Calculated properties

Calculations on Hf4Se (Pm-3m) with PBEsol yield an average DOS within approximately ±0.2 eV of the Fermi level of 0.708 states/eV per atom, a G_Hill of 59.41 GPa, an aggregate Young's modulus Y (VRH) of 153.7 GPa, a second-order elastic constant C11 of 286.3 GPa, a second-order elastic constant C12 of 42.96 GPa and a second-order elastic constant C44 of 35.12 GPa.
With TM, we obtain for TaMoFe4 (P-3m1) (remark: doubtful) an average DOS within approximately ±0.4 eV of the Fermi level of 1.042 states/eV per atom, a spin polarization near the Fermi level of -5.73 % and a largest local spin magnetic moment μ_spin of 1.859 Bohr magnetons.
With PBEsol, we obtain for Y2MnPt9 (I4/mmm) (remark: not the ground state) a ΔH_f of -0.72 eV/atom.
With SevenNet-l3i5 (machine-learned potential), we obtain for Cu4Cd2SiGeS8 (Amm2) (remark: without LO-TO splitting) a highest phonon wavenumber at q = 0 (without LO–TO splitting) of 480 cm^-1.
Calculations on Ag7Al3 (C2/m) with MS1 (remark: doubtful: the k-mesh, or the interpolation on it, may be too coarse) yield an average DOS within approximately ±0.2 eV of the Fermi level of 0.233 states/eV per atom.
Calculations on RbCoCrF6 (P312) with PBEsol yield a second-order elastic constant C44 of 10.79 GPa, a largest local spin magnetic moment μ_spin of 2.808 Bohr magnetons, a VRH Poisson's ratio of 0.358, a polycrystalline longitudinal elastic wave velocity v_l of 3.930 km s⁻¹, a v_t (polycrystal) of 1.850 km s⁻¹ and a Debye temperature Θ_D from the average sound velocity of 245.4 K.
Calculations on ZrS (P4/nmm) with GFN1-xTB (tight binding) yield a volume per atom of 20.1 Å3/atom. When it is measured, the volume is 19.88 Å³/atom (diffraction).
Calculations on YbBr2 (P-3m1) with DD-RSH-CAM (remark: 4f levels left out) yield a computed VBM–CBM gap of 6.89 eV.
With mBEEF, we obtain for NbIrGa5 (P4/mmm) (lattice parameters set to ZrIrGa5 values) (remark: doubtful: the cell isn't fully relaxed) an average DOS within approximately ±0.2 eV of the Fermi level of 0.472 states/eV per atom.
With LDA, we obtain for Pb5CdSe3Te3 (P3m1) (-4.5% biaxial strain in the (11-20) plane) a computed direct band gap of 0.342 eV.
Calculations on CsICl6 (R-3) with DD-r2SCANH yield a strong-absorption onset (α = 10 μm⁻¹) of 4.460 eV, a 589 nm reflectivity of 12.10 %, a refractive index at 589 nm of 2.067, an extinction coefficient k at 589 nm of 0.000, a refractive index at 193 nm of 3.013 and an extinction coefficient k at 193 nm of 1.106.
With MACE-MPA-0 (machine-learned potential), we obtain for TaNbRu2Cu4 (Pmm2) a B_0 of 190 GPa.
Calculations on Sn4C2TeSe (P-6m2) with SevenNet-l3i5 (machine-learned potential) (remark: doubtful: it relaxed to a cell whose proportions differ from the given one's by over 8%) yield a G_Hill of 12.68 GPa, an aggregate Young's modulus Y (VRH) of 35.04 GPa, a second-order elastic constant C11 of 81.58 GPa, a second-order elastic constant C12 of 45.33 GPa, a second-order elastic constant C13 of 36.57 GPa and a second-order elastic constant C33 of 56.02 GPa.
With r2SCAN, we obtain for CoN (F-43m) a unit-cell edge length a of 4.220 Å, a volumetric mass density of 6.448 g/cm3 and a ⟨d_NN⟩ of 1.827 Å. Experiment gives it a = 4.297 Å (zincblende).
Calculations on Hf4FeCuP2 (Pm) (uniaxial [001] strain of +3%) with BEEF-vdW yield an average DOS within approximately ±0.2 eV of the Fermi level of 0.614 states/eV per atom.
Calculations on BaCu2TiS4 (I222) with sX-LDA yield a computed VBM–CBM gap of 1.88 eV.